First-principles data

rocksalt SnTe (Fm3̄m), +2% [110] uniaxial strain; DFT-LDA; computed Eg: 0.0 eV [expt.: unstrained SnTe (NaCl type, Fm-3m): band gap = 0.18 eV (at L)]
CuSiO₃ (Pmma); r²SCAN (remark: not the ground state; doubtful: it includes the strain energy of another functional's geometry); E_f: -2.1 eV atom⁻¹
Ni₂Ge (P6₃/mmc), (0001) in-plane biaxial strain of +2%; GGA-PBEsol (remark: without LO-TO splitting); ω_max(Γ): 276 cm-1
ordered PbSi₀.₅Ge₁.₅ (Cm), at 4 gigapascals; PET-OMat-S (machine-learned potential); min. optical phonon freq. at Γ (imag. as negative): 29.38 cm-1
KCa4Sb3 (P4/mmm); DFT-LDA; computed lowest direct bandgap: 0.357 eV
Cd2HgSeTe2 (Imm2); DFT-LDA; computed Eg: 0.0 eV
γ-CuBr (F4̄3m); QSGW; computed Eg: 3.3 eV [expt.: band gap = 2.94 eV (cubic, 300 K, direct)]
ordered Sr₀.₅Ca₀.₅Bi₂O₄ (Cm), (100) in-plane biaxial strain of +2.4%; r2SCAN+D4; mean atomic volume: 18 A^3/atom
TiWC (Pmn2₁); HSE12+SOC; computed Eg: 0.0 eV
ordered Cd₀.₂₅Zn₀.₇₅Se₀.₂₅Te₀.₇₅ (Pmm2); r²SCAN; harmonic mean of the directional hole effective masses: 0.243 m_0
CdAlPS (R3m); GGA-PBEsol; ΘD (elastic): 338.6 K
PbSc2S4 (R-3m); rVV10; mean atomic volume: 23 A^3/atom [expt.: PbSc2S4 (Pnma): volume = 21.40 Å³/atom (diffraction)]
In₂SeCl₄ (I4/mmm); HSE; E_f: -0.6 eV atom⁻¹
MgLa₂VO₆ (R3̄); r²SCAN (remark: without LO-TO splitting); ω_max(Γ): 728 cm-1
CoPt2Ni (P4/mmm); GGA-PBEsol; magnetization M: 0.9 μB per atom
ordered In₀.₄Ga₀.₆P₀.₄As₀.₆ (Imm2), (001) in-plane biaxial strain of -2%; optB88-vdW; mean atomic volume: 25 A^3/atom
NaTlFe₂S₄ (C2); PET-OMat-S (machine-learned potential) (remark: without LO-TO splitting); ω_max(Γ): 425 cm-1
Ge₄S₅O₃ (P1); SevenNet-0 (machine-learned potential); incompressibility: 20 GPa
Zr4CN3 (Pm); r²SCAN; mean atomic volume: 14 A^3/atom
LaIr₂B₂N (I4/mmm), -0.8% [001] uniaxial strain; GGA-PBEsol (remark: without LO-TO splitting); ω_max(Γ): 1139 cm-1
Te2Se (R3m), -2.4% biaxial strain in the (0001) plane; r2SCAN+D3(BJ); min. optical phonon freq. at Γ (imag. as negative): 87.56 cm-1; direction-averaged lattice contribution to the thermal conductivity at 300 K: 3.188 W/m-K; κL (⊥ c, 300 K): 4.253 W/m-K; c-axis phonon thermal conductivity κph at T = 300 K: 1.056 W/m-K; mean phonon thermal conductivity κph at 300 K, excluding phonon-isotope scattering: 3.211 W/m-K
IrNi (Pm3̄m); HSE (remark: doubtful: a missing or small moment may come from starting with too little spin, or none); DOS within ~0.2 eV of EF: 0.749 states/eV per atom; average Fermi velocity: 5.797 10⁵ m/s; G_Hill: 90.44 GPa; aggregate Young's modulus Y (VRH): 247.5 GPa; single-crystal elastic constant C11: 330.8 GPa; single-crystal elastic constant C12: 305.1 GPa
Al₂BiSbO₈ (Cmmm); DFT-LDA (remark: without LO-TO splitting); ω_max(Γ): 769 cm-1
ZrZnCu₄ (F4̄3m); AM05; mean atomic volume: 13 A^3/atom